Simulation summary

half-Heusler CoTiSb by r2SCAN → sound velocity, longitudinal 5.94 km/s, transverse sound velocity 3.35 km/s, characteristic Debye temperature Θ 433 K [experimental value: longitudinal speed of sound = 5.691 km/s (half-Heusler, ceramic), transverse speed of sound = 3.23 km/s (half-Heusler, ceramic), Debye temperature = 417 K (half-Heusler, from elastic constants, sound velocity measurement)]
rhombohedral Sb2Te3 (space group R-3m) by optB88-vdW → sound velocity, longitudinal 2.89 km/s, transverse sound velocity 1.71 km/s, characteristic Debye temperature Θ 167 K [experimental value: longitudinal speed of sound = 2.95 km/s (polycrystal, 300 K, resonant ultrasound), transverse speed of sound = 1.75 km/s (polycrystal, 300 K, resonant ultrasound), Debye temperature = 160 K]
YNiC2 (space group Amm2) by r2SCAN → sound velocity, longitudinal 7.20 km/s, transverse sound velocity 4.21 km/s, characteristic Debye temperature Θ 600 K [experimental value: YNiC2 (Cm): Debye temperature = 582 K (calorimetric, relaxation calorimetry)]
bcc Fe (space group Im-3m) by PBE → sound velocity, longitudinal 6.18 km/s, transverse sound velocity 3.26 km/s, characteristic Debye temperature Θ 481 K [experimental value: longitudinal speed of sound = 5957 m/s (293 K), transverse speed of sound = 3.24 km/s (α, 298 K), Debye temperature = 453 K (calorimetric, fitted to heat capacity curve)]
hexagonal VSi2 by optB88-vdW → sound velocity, longitudinal 8.76 km/s, transverse sound velocity 5.53 km/s, characteristic Debye temperature Θ 772 K [experimental value: longitudinal speed of sound = 8.757 km/s (ultrasonic), transverse speed of sound = 5.535 km/s (ultrasonic), Debye temperature = 665 K (calorimetric, low-temperature specific heat)]
KF (space group Fm-3m) by r2SCAN+rVV10 → sound velocity, longitudinal 4.89 km/s, transverse sound velocity 2.67 km/s, characteristic Debye temperature Θ 325 K [experimental value: longitudinal speed of sound = 4.651 km/s (rock salt, 298 K, Hill average of single-crystal constants, ultrasonic pulse), transverse speed of sound = 2.609 km/s (rock salt, 298 K, Hill average of single-crystal constants, ultrasonic pulse), Debye temperature = 336 K (cubic)]
wurtzite BeO (space group P63mc) by MS2 → sound velocity, longitudinal 12.1 km/s, transverse sound velocity 7.37 km/s, characteristic Debye temperature Θ 1277 K [experimental value: longitudinal speed of sound = 11.5 km/s (ceramic, sample density 2.84 g/cm3, not fully dense), transverse speed of sound = 7.3 km/s, Debye temperature = 1173 K]
yttrium aluminum garnet (Al5Y3O12) by revPBE → sound velocity, longitudinal 8.18 km/s, transverse sound velocity 4.76 km/s, characteristic Debye temperature Θ 701 K [experimental value: longitudinal speed of sound = 8.56 km/s (garnet), transverse speed of sound = 4.95 km/s (Voigt-Reuss-Hill average of measured elastic constants), Debye temperature = 754 K (cubic, single crystal)]
blue gold (In2Au) by optB88-vdW → sound velocity, longitudinal 2.82 km/s, transverse sound velocity 1.32 km/s, characteristic Debye temperature Θ 151 K [experimental value: Debye temperature = 187 K (CaF2 type, calorimetric, from 1.4-4.2 K heat capacity, low-temperature calorimetry)]
wurtzite ZnO (space group P63mc) by r2SCAN+rVV10 → sound velocity, longitudinal 6.00 km/s, transverse sound velocity 2.64 km/s, characteristic Debye temperature Θ 390 K [experimental value: longitudinal speed of sound = 6.4 km/s (300 K), transverse speed of sound = 2.86 km/s (298 K), Debye temperature = 416 K (wurtzite, calorimetric, low-temperature limit)]
perovskite TaKO3 by LAK → sound velocity, longitudinal 7.50 km/s, transverse sound velocity 4.41 km/s, characteristic Debye temperature Θ 617 K [experimental value: Debye temperature = 311 K (single crystal)]
α-Cr by optB88-vdW → sound velocity, longitudinal 7.00 km/s, transverse sound velocity 4.09 km/s, characteristic Debye temperature Θ 588 K [experimental value: longitudinal speed of sound = 6.61 km/s, transverse speed of sound = 4.03 km/s (isotropic), Debye temperature = 630 K (bcc)]
normal spinel Al2MgO4 by revPBE → sound velocity, longitudinal 9.38 km/s, transverse sound velocity 5.28 km/s, characteristic Debye temperature Θ 800 K [experimental value: longitudinal speed of sound = 9730 m/s (spinel, polycrystal), transverse speed of sound = 5.522 km/s (spinel, single crystal, 298 K, natural spinel disordered by heat treatment, isotropic average from single-crystal elastic constants, resonant ultrasound), Debye temperature = 862 K (300 K, from elastic constants)]
Ga3Fe (space group #136) by r2SCAN+D3 → sound velocity, longitudinal 5.61 km/s, transverse sound velocity 3.29 km/s, characteristic Debye temperature Θ 435 K [experimental value: Debye temperature = 382 K (single crystal, calorimetric, T^3 term of heat capacity below 3 K)]
rhombohedral Sb by rev-vdW-DF2 → sound velocity, longitudinal 3.37 km/s, transverse sound velocity 2.02 km/s, characteristic Debye temperature Θ 201 K [experimental value: longitudinal speed of sound = 3140 m/s (α-As type), transverse speed of sound = 1800 m/s (α-As type), Debye temperature = 211 K (low-temperature value)]
delta-TiN by MS2 → sound velocity, longitudinal 10.2 km/s, transverse sound velocity 6.09 km/s, characteristic Debye temperature Θ 946 K [experimental value: longitudinal speed of sound = 9.4 km/s (Brillouin scattering), transverse speed of sound = 5.72 km/s (Brillouin scattering), Debye temperature = 650 K]
rock-salt RbF (space group Fm-3m) by LDA → sound velocity, longitudinal 3.77 km/s, transverse sound velocity 1.97 km/s, characteristic Debye temperature Θ 232 K [experimental value: longitudinal speed of sound = 3.416 km/s (rock salt, 295 K, Hill average of single-crystal constants, ultrasonic pulse), transverse speed of sound = 1.82 km/s (rock salt, polycrystal), Debye temperature = 212 K (NaCl structure, 298 K, from elastic constants, from room-temperature elastic constants)]
γ-Ni by r2SCAN → sound velocity, longitudinal 6.27 km/s, transverse sound velocity 3.42 km/s, characteristic Debye temperature Θ 513 K [experimental value: longitudinal speed of sound = 5480 m/s (polycrystal, unmagnetized), transverse speed of sound = 3 km/s (polycrystal, 295 K), Debye temperature = 390 K (bulk value)]
NaCl-type NaBr by LAK → sound velocity, longitudinal 3.66 km/s, transverse sound velocity 2.15 km/s, characteristic Debye temperature Θ 239 K [experimental value: longitudinal speed of sound = 3.355 km/s (rock salt, 295 K, Hill average of single-crystal elastic constants, ultrasonic pulse), transverse speed of sound = 1.885 km/s (298 K), Debye temperature = 224 K (calorimetric, from low-temperature T^3 dependence)]
Os2RbO6 beta-pyrochlore by MS2 → sound velocity, longitudinal 6.01 km/s, transverse sound velocity 3.49 km/s, characteristic Debye temperature Θ 473 K [experimental value: Debye temperature = 186 K (β-pyrochlore)]
fcc Pt by rev-vdW-DF2 → sound velocity, longitudinal 4.00 km/s, transverse sound velocity 1.61 km/s, characteristic Debye temperature Θ 218 K [experimental value: longitudinal speed of sound = 3.96 km/s (polycrystal, 293 K), transverse speed of sound = 1730 m/s (293 K), Debye temperature = 240 K (compiled low-temperature limit)]
Co3LuB2 (space group #191) by PBE+D3 → sound velocity, longitudinal 6.47 km/s, transverse sound velocity 3.76 km/s, characteristic Debye temperature Θ 568 K [experimental value: Debye temperature = 476 K (calorimetric, specific heat)]
In (space group #139) by SCAN → sound velocity, longitudinal 2.55 km/s, transverse sound velocity 0.796 km/s, characteristic Debye temperature Θ 71.7 K [experimental value: longitudinal speed of sound = 2.56 km/s (polycrystal, 293 K), transverse speed of sound = 0.74 km/s (293 K), Debye temperature = 108 K (compiled low-temperature limit)]
Pd (space group #225) by rVV10 → sound velocity, longitudinal 4.40 km/s, transverse sound velocity 1.98 km/s, characteristic Debye temperature Θ 260 K [experimental value: longitudinal speed of sound = 4.54 km/s (fcc, 293 K), transverse speed of sound = 1.958 km/s (298 K, quasi-isotropic), Debye temperature = 275 K (fcc, calorimetric, approximate)]